First-principles data

Cs₂KI₃ (P-3m1, No. 164) | evGW@r2SCAN | calculated lowest direct band-gap energy E_dir 6.920 eV
YAg₂GaS₄ (I-4, No. 82), at the lattice parameters of ScAg₂GaS₄ | HSE12s | calculated lowest direct band-gap energy E_dir 3.061 eV
half-Heusler ScAuSn, at p = 2 GPa | mBJ | calculated lowest direct band-gap energy E_dir 1.396 eV
MgCu₂HfTe₄ (I-42m, No. 121) | LC-ωPBE | calculated lowest direct band-gap energy E_dir 6.345 eV
Sn4CdSeTe4 (R3m) | HSE06 | calculated lowest direct band-gap energy E_dir 0.412 eV
AlB₃P₂Sb₂ (Cmm2, No. 35) | HSE06 (remark: doubtful) | calculated lowest direct band-gap energy E_dir 0.355 eV
lanthanum orthotantalate (Cmc2₁, No. 36), ε = +2% along [010], all other strain components zero | CAM-B3LYP | calculated lowest direct band-gap energy E_dir 8.287 eV
LaHBrI (R3m, No. 160) | HSE06+D3 | calculated lowest direct band-gap energy E_dir 4.497 eV
Mg₂Zn₃O₅ (I-4m2, No. 119), biaxial ε_∥ = -1%, (001) plane | DD-r2SCANH | calculated lowest direct band-gap energy E_dir 4.097 eV; vs measured: Zn0.6Mg0.4O (alloy, wurtzite, P63mc): optical gap = 4.35 eV (film, 298 K, approximate, excitonic absorption edge, barrier layers, optical transmittance)
PdSe₂Br₂Cl₄ (P-1, No. 2), at p = 4 GPa | r2SCAN+rVV10 | calculated lowest direct band-gap energy E_dir 1.762 eV
carborundum (C2/m, No. 12), [100] axis strained uniaxially by -3.6% | HSE06 | calculated lowest direct band-gap energy E_dir 1.383 eV | energy difference ΔE with respect to the unstrained lattice 19.80 meV per atom | uniaxial stress (tension positive) -16.50 GPa; vs measured: unstrained SiC (cubic, F-43m): smallest direct gap = 6.0 eV (300 K)
SrBaZnN₂ (I4mm, No. 107) | GLLB-SC | calculated lowest direct band-gap energy E_dir 2.184 eV
Au₂ZnSiTe₄ (I-4, No. 82) | LC-ωPBE | calculated lowest direct band-gap energy E_dir 5.288 eV
BeO (P42/mnm), +1% uniaxial strain along [110] | GLLB-SC | calculated lowest direct band-gap energy E_dir 10.98 eV; vs measured: unstrained BeO (wurtzite, P63mc): band gap = 10.6 eV
Au2ZnSiS4 (Pmn21), -3.6% biaxial strain in the (001) plane, other dimensions held | HSE06 | calculated lowest direct band-gap energy E_dir 2.378 eV
ZrGe₂N₄ (R3m, No. 160) | HSE06 | calculated lowest direct band-gap energy E_dir 2.066 eV
Ga₃Al₄Sb₇ (R3m, No. 160) | HSE06 | calculated lowest direct band-gap energy E_dir 1.159 eV
MgZn₄Se₃Te₂ (R3m, No. 160), (0001) biaxial strain, ε_∥ = +2%, ε_⊥ = 0 | RS-DDH+SOC | calculated lowest direct band-gap energy E_dir 1.270 eV
lithium tetrathioantimonate (P-43m, No. 215) | r²SCAN | calculated lowest direct band-gap energy E_dir 1.735 eV
Sc₂GaN₃ (P-3m1, No. 164) | HSE06 | calculated lowest direct band-gap energy E_dir 3.182 eV
Cd₃HgZn₂Te₆ (P3m1, No. 156) | CAM-B3LYP | calculated lowest direct band-gap energy E_dir 3.345 eV
chalcopyrite zinc tin nitride, [001] axis strained uniaxially by +2% | HSE06 | calculated lowest direct band-gap energy E_dir 1.118 eV
calcium sulphate (Pmn2₁, No. 31) | HSE06 | calculated lowest direct band-gap energy E_dir 8.368 eV
LaYTl₂Te₃S (Pm, No. 6) | HSE06 | calculated lowest direct band-gap energy E_dir 1.849 eV